Calculated properties

LDA run on delafossite silver indium oxide, uniaxial [1-100] strain of +1.2% (remark: without LO-TO splitting) finished: highest phonon wavenumber at q = 0 (without LO–TO splitting) = 624 cm-1 [lab value: unstrained AgInO2 (3-layer polytype, R-3m): highest zone-centre phonon = 614 cm⁻¹ (powder, Raman)]